DFT results

| Compound | Space group | Method | Remark | B_0 [GPa] | expt. |
|---|---|---|---|---|---|
| Rh | Fm-3m | GFN1-xTB (tight binding) | - | 192 | bulk modulus 270 GPa (fcc) |
| L1₂-ordered Pt3Ag | - | r²SCAN | - | 222 | - |
| rock salt YSe | - | LDA | - | 96 | bulk modulus 82 GPa (powder, high-pressure energy-dispersive XRD) |
| Mg3HgF8 | C2/m | PBEsol | - | 86 | - |
| CrSbO4 | Cmcm | PET-OMat-S+D3(BJ) (machine-learned potential) | not the ground state | 84 | - |
| Sr2SnTiO6 | P4/mmm | PBEsol | - | 170 | - |
| GaAl2P3 | P3m1 | PBEsol | - | 86 | - |
| WC-type MoN | P-6m2 | PET-MAD-S 1.6 (machine-learned potential) | - | 261 | MoN (P63mc): bulk modulus 360 GPa (polycrystal, ultrasonic velocities) |
| Zn3S2Te | P3m1 | PET-OMAD-S (machine-learned potential) | - | 63 | - |
| ordered Ba0.5Sr0.5TiO3 | Fm-3m | r2SCAN+rVV10 | - | 189 | - |
| Sr2CoVO6 | P4/mmm | PET-OMat-S (machine-learned potential) | - | 123 | - |
| TiMoCoPt | F-43m | EAM (force field) | not the ground state | 167 | - |
| rock salt SnP | - | PBE | - | 75 | - |
| Ba2TiMoO6 | P4/mmm | PET-OMAD-S (machine-learned potential) | - | 180 | - |
| ordered Hf0.4Zr0.6O2 | C2/m | SevenNet-0 (machine-learned potential) | - | 232 | - |
| Mg2YPO6 | Cc | MACE-MPA-0 (machine-learned potential) | - | 104 | - |